First-principles data

r2SCAN+rVV10 predicts that GdBiBr$_{6}$ (R3) (remark: the magnetic order is undecided) has a total magnetic moment per atom of 0.88 μ_B/atom.

r2SCAN meta-GGA gives rutile rhodium(IV) oxide (remark: the magnetic order is undecided) a total magnetic moment per atom of 0.24 μ_B/atom.

r2SCAN+D3 gives tantalum(IV) telluride (R$\bar{3}$m) an atomic volume of 27.2 Å^3/atom. Experiment gives TaTe2 (C2/m) a volume of 26.32 Å³/atom (diffraction).

r2SCAN+rVV10 gives tetragonal TlInSe2 (I4/mcm) a crystal density of 7.11 g/cc, an energy relative to competing phases of -41 meV/atom and a cohesive energy of 3.27 eV atom⁻¹. Experiment gives it a density of 7.18 g/cm³ (tetragonal, single crystal, 293 K).

r2SCAN meta-GGA gives Lu₅IrBi₂ (I4/mcm) a ΔH$_{f}$ of -0.81 eV atom⁻¹.

r2SCAN meta-GGA gives MgNi$_{2}$Ga$_{2}$Bi (P$\bar{3}$m1) an atomic volume of 18.2 Å^3/atom.

r2SCAN meta-GGA gives Nb$_{2}$W$_{2}$Co$_{3}$ (P6/mmm) a ΔH$_{f}$ of 0.00 eV atom⁻¹.

r2SCAN+rVV10 predicts that KNi2P2 (C2/m) (no spin) has a crystal density of 3.92 g/cc, a cohesive energy of 4.15 eV atom⁻¹ and a N(E$_{F}$) of 0.278 per eV per atom.

GGA-PBE gives ReMn$_{2}$ (P6$_{3}$/mmc) a ΔH$_{f}$ of -0.12 eV atom⁻¹.

r2SCAN+D4 gives LiRh$_{2}$Bi$_{6}$ (R$\bar{3}$) a crystal density of 10.51 g/cc and a N(E$_{F}$) of 0.341 per eV per atom.

r2SCAN meta-GGA gives Zr$_{3}$InB (Pm$\bar{3}$m) an atomic volume of 20.2 Å^3/atom.

HSE06 hybrid DFT gives CdI2-type GeI2 (P-3m1) a calculated direct band gap of 2.78 eV. When it is measured, the band gap is 2.59 eV (optical measurement).

r2SCAN meta-GGA gives Ni$_{2}$CuAl$_{5}$ (R3m) a total magnetic moment per atom of 0.00 μ_B/atom.

r2SCAN meta-GGA predicts that Y$_{12}$Ni$_{5}$Cu$_{2}$ (Imm2) has a crystal density of 5.44 g/cc, an energy relative to competing phases of 49 meV/atom, a cohesive energy of 4.45 eV atom⁻¹ and a N(E$_{F}$) of 1.05 per eV per atom.

r2SCAN meta-GGA predicts that Ce3Si5 (P-62m) has an atomic volume of 22.1 Å^3/atom.

GGA-PBE gives V$_{2}$Pt (Fm$\bar{3}$m) a total magnetic moment per atom of 0.00 μ_B/atom.

r2SCAN+rVV10 predicts that Ti2N2IF (P21/m) has an atomic volume of 16.8 Å^3/atom.

DD-r2SCANH with spin-orbit coupling predicts that bismuth oxyselenide (I4/mmm) has a calculated band-gap energy of 1.01 eV.

r2SCAN+U predicts that MnHf(BO$_{3}$)$_{2}$ (R$\bar{3}$) has a crystal density of 5.65 g/cc and an energy relative to competing phases of -1 meV/atom.

r2SCAN meta-GGA gives CsCr5Te8 (C2/m) a total magnetic moment per atom of 1.07 μ_B/atom.

r2SCAN meta-GGA gives Ca5Ir2N6 (I4/mmm) a total magnetic moment per atom of 0.01 μ_B/atom.

r2SCAN meta-GGA gives BeAl$_{2}$C$_{2}$ (P$\bar{3}$m1) a crystal density of 2.93 g/cc, an energy relative to competing phases of 419 meV/atom and a cohesive energy of 5.06 eV atom⁻¹.

r2SCAN meta-GGA gives LaMn$_{2}$Al$_{2}$ (I4/mmm) a maximum on-site magnetic moment of 3.93 Bohr magnetons, a net magnetization of 0.00 T, an absolute DOS spin polarization at E$_{F}$ of 0.0 % and an energy advantage of parallel spin alignment over the best alternative arrangement of -166.8 meV per magnetic atom.

r2SCAN+D4 predicts that (N$_{2}$)(S$_{8}$)$_{2}$(AsNS$_{2}$Cl$_{2}$)(S$_{2}$Cl$_{2}$) (P1) has an atomic volume of 27.6 Å^3/atom.